## ScSbSeTe2 (space group No. 8), Ge substitutional on Sc (Ge_Sc) (9-fold site), substitution level 1/6
B3LYP results
largest single-site spin moment (m_max): 0.083 μB

## HfTaC2 (hafnium tantalum carbide) (space group No. 123), (110) face, 9.1-Å-thick slab
BLYP results
remark: doubtful: it includes the strain energy of another functional's geometry
specific surface energy: 1.14 J/m²

## NbSnS2Se2 (space group No. 8), 2D slab, 1L
MACE-MPA-0 (machine-learned potential) results
remark: doubtful: it includes the strain energy of another functional's geometry
formation enthalpy: -0.57 eV atom⁻¹

## delafossite AgCrO2 (space group R-3m), (10-10) surface, 5.2 Å film
optB88-vdW results
remark: not the ground state
net spin moment: 0.74 μB per atom

## NbCoNiSi2 (space group I-4m2), (100) surface, 7.1 Å film
DFT (PBEsol) results
mean nearest-neighbour distance: 2.285 angstrom
film thickness measured between the outermost atomic centers: 5.794 angstrom
minimum nearest-neighbour distance: 2.184 angstrom

## SSeTe2Zn4 (space group P3m1), B dopant on a Zn site (next to 1 S and 3 Te), 1 in 16
DFT (PBE) results
remark: doubtful
cell spin magnetic moment: 0.417 μB
largest single-site spin moment (m_max): 0.024 μB

## Sr2FeO3Cl (100) (space group No. 129), 9.7-Å-thick slab
DFT (PBEsol) results
remark: not the ground state
electronic DOS in a window of about ±0.2 eV centered on the Fermi energy: 0.215 states/eV per atom
spin polarisation of the electronic states near the Fermi level: -61.82 %

## ZrTi2Se6 (zirconium titanium selenide), 2D slab
DFT (PBEsol) results
work function φ: 5.45 eV

## silica (space group No. 33)
DFT (PBEsol) results
remark: doubtful: it includes the strain energy of another functional's geometry
formation enthalpy: -2.88 eV atom⁻¹
expt.: SiO2 (α quartz, P3121): formation enthalpy = -911 kJ/mol (298.15 K)

## M'-type yttrium tantalate
DFT (LDA) results
average volume per atom: 11.8 Å³ per atom
expt.: volume = 12.22 Å³/atom (diffraction)

## B20 MnSi (space group P213), (001) surface, 6.7 Å film
DFT (LDA) results
work function φ: 4.61 eV

## silicon diselenide (space group No. 43)
SevenNet-l3i5 (machine-learned potential) results
average volume per atom: 32.0 Å³ per atom
expt.: SiSe2 (Ibam): volume = 28.25 Å³/atom (diffraction)